According to optPBE-vdW, a substitutional zinc impurity at the gold site (Zn_Au) in Ba₂AuCu (Pmc2₁, orthorhombic) (1/8 substitution) has an average DOS within approximately ±0.4 eV of the Fermi level of 0.687 states/eV per atom.

According to HISS, MoCoNi₂Si₅(100) (I-4m2, tetragonal) (film thickness 5.6 Å) has an average DOS within approximately ±0.2 eV of the Fermi level of 0.397 states/eV per atom.

At the DFT-HSE06 level, a neutral In-on-Ga antisite (site 2 of 3) in In3Ga3AlSb7 (Cm) (42-atom cell, from the pure elements) (remark: doubtful: it includes the strain energy of another functional's geometry) shows an E_form of 0.0 eV.

At the DFT-r2SCAN level, a neutral Nb-on-Ta antisite (site 2 of 4) in Ta5Nb2MoC8 (C2/m) (32-atom cell) shows a mean outward NN displacement Δr around the defect of 0.014 Å and a max. displacement of host atoms of 0.094 Å.

According to vdW-DF, a neutral vacancy on the zirconium sublattice (V_Zr) in Zr₂Ir₃In₂ (R-3m, rhombohedral) (28 atoms/cell) has an average DOS within approximately ±0.4 eV of the Fermi level of 0.430 states/eV per atom.

At the DFT-HSE06 level, Gd₂CuO₄ (I4/mmm, tetragonal) shows a largest single-site spin moment (m_max) of 6.853 μ_B.

According to DFT-r2SCAN, YF₃(0001) (P-3c1, trigonal) (film thickness 3.5 Å) has a calculated band gap E_g of 7.2 eV.

According to DFT-r2SCAN, the (100) surface of Ga4AlP4As (I-4m2) (5.8 Å film) has a valence band maximum below the vacuum level of 5.5 eV.

According to DFT-HSE06, In₃Ga₂As₄Sb(010) (Cm, monoclinic) (film thickness 6.4 Å) has a calculated band gap E_g of 0.9 eV.

At the r2SCAN+rVV10 level, a neutral vacancy on the chromium sublattice (V_Cr) in CaCr₂B₆ (Immm, orthorhombic) (supercell size: 27 atoms, reference: pure elements) (remark: doubtful: it includes the strain energy of another functional's geometry) shows an E_form of 2.9 eV.

According to PBEsol+D3(BJ), a sheet of CdI₂ (P-3m1, trigonal) (4 layers thick) has a calculated band gap E_g of 2.3 eV. Measurements on bulk CdI2 (P63mc) find a band gap of 3.47 eV (an indirect gap, at an unstated temperature, from the absorption edge).

According to DFT-HSE06, NaFeF₃(100) (Pnma, orthorhombic) (film thickness 5.7 Å) has an E_surf of 0.4 J/m².

According to DFT-PBEsol, ordered Hg₀.₂₅Zn₀.₇₅Se(11-20) (P3m1, trigonal) (film thickness 6.1 Å) has a calculated min. direct gap of 1.799 eV.

At the DFT-r2SCAN level, a substitutional antimony impurity at the copper site (Sb_Cu) in tetragonal SrCuO₂ (x_Sb = 12.5%) shows an average DOS within approximately ±0.4 eV of the Fermi level of 0.171 states/eV per atom.

At the BEEF-vdW level, Sc₅CoAg₄ (P4/mmm, tetragonal) shows a net magnetization of 0.1 μB/atom.

According to DFT-r2SCAN, CoPd₃Ni₃(110) (Imm2, orthorhombic) (film thickness 10.6 Å) (remark: doubtful: it includes the strain energy of another functional's geometry) has an E_surf of 1.6 J/m².

According to DFT-PBEsol, the (101) surface of ThCr2Si2-type BaRu2As2 (I4/mmm) (3.9 Å film) has an electron affinity χ of 4.2 eV.

According to B3LYP, Sr₃CaHf₄O₁₂ (Pm, monoclinic) has a calculated widest gap in the density of states around E_F of 6.180 eV and a calculated E_LUMO − E_HOMO of 6.180 eV.

According to SevenNet-l3i5 (machine-learned potential), Na₄MgSiGeSe₆ (P1, triclinic) has a G_H of 14.09 GPa, a Young's modulus (Voigt–Reuss–Hill average) of 35.90 GPa, a frequency of the highest optical mode at Γ in the computed cell of 404.8 cm⁻¹, an excess enthalpy over a mechanical mixture of C2 Na₄MgSi₂Se₆ and C2 Na₄MgGe₂Se₆ of 0.659 meV atom⁻¹, a ν_VRH of 0.274 and an aggregate compressional wave velocity V_P of 3.563 km s⁻¹.

At the MACE-MPA-0 (machine-learned potential) level, a neutral carbon-on-nitrogen antisite (C_N) in a sheet of NiCuC₄N₄ (supercell size: 20 atoms, reference: pure elements) shows an E_form of 2.9 eV.

At the DFT-r2SCAN level, the (010) surface of EuF3 (Pnma) (10.5 Å film) shows a net magnetization of 1.5 μB/atom.

At the mBEEF level, PuRu(110) (Pm-3m, cubic) (film thickness 9.4 Å) (remark: doubtful) shows an average DOS within approximately ±0.2 eV of the Fermi level of 2.511 states/eV per atom, a spin polarization P close to the Fermi level of 76.03 % and a largest single-site spin moment (m_max) of 5.453 μ_B.

At the DFT-HSE06 level, rock-salt AgCl (Fm-3m, cubic) shows a calculated widest gap in the density of states around E_F of 2.412 eV and a calculated E_LUMO − E_HOMO of 2.412 eV. In the lab, it shows a band gap of 3.2 eV (298 K).

According to mBEEF, Sr₂Pt₂Sn (C2/c, monoclinic) has an average DOS within approximately ±0.2 eV of the Fermi level of 0.474 states/eV per atom.

According to DFT-HSE06, ZrCu₂Sn (P6₃/mmc, hexagonal) has an average DOS within approximately ±0.4 eV of the Fermi level of 0.190 states/eV per atom.

According to PET-MAD-S 1.6 (machine-learned potential), MgAg₂Cu (I4/mmm, tetragonal) has a frequency of the lowest Γ-point optical mode (negative values denote imaginary frequencies) of 86.80 cm⁻¹.

At the HSE06+D3(BJ) level, a substitutional antimony impurity at the selenium site (Sb_Se) (site 4 of 5) in Hf₄S₂Se₅Te (Pm, monoclinic) (1/20 substitution) shows a calculated E_LUMO − E_HOMO of 0.000 eV and a calculated widest gap in the density of states around E_F of 0.303 eV.

At the EAM (force field) level, Pt₂Au(110) (I4/mmm, tetragonal) (film thickness 9.9 Å) shows an E_surf of 1.1 J/m².

At the BLYP level, a (110) film of YScCu (about 12 Å thick (on the ordered crystal's own axes)) shows a calculated band gap E_g of 0.0 eV.

At the PET-MAD-S 1.6 (machine-learned potential) level, the (0001) surface of TaRu3 (P63/mmc) (4.3 Å film) shows an E_surf of 2.4 J/m².

At the DFT-PBEsol level, a substitutional ruthenium impurity at the iridium site (Ru_Ir) (site 2 of 3) in CrIr₅ (P4/mmm, tetragonal) (1/45 substitution) shows a ΔE_sub of -0.1 eV.

At the SevenNet-l3i5+D3(BJ) (machine-learned potential) level, MgScZrIr(110) (F-43m, cubic) (film thickness 9.4 Å) shows an E_surf of 1.2 J/m².